DFT results

formula & symmetry & case & theory & calculated energy band gap [eV] & experiment \\
\hline
orthorhombic IrPTe(010) surface & Pmn2$_{1}$ & film thickness 9.8 Å & SOGGA & 0.0 & - \\
Cd5Se3Te2 & I-4m2 & (100) surface, 8.8 Å film & HISS & 2.3 & CdSe0.6Te0.4 (hexagonal, P63mc): band gap = 1.55 eV (film, optical absorption) \\